Gd3Au7Sn3 (P63/m): calculated and measured properties

Volume: lab: 21.01 Å³/atom (296 K, diffraction) | calculated: r2SCAN 21.58 Å³/atom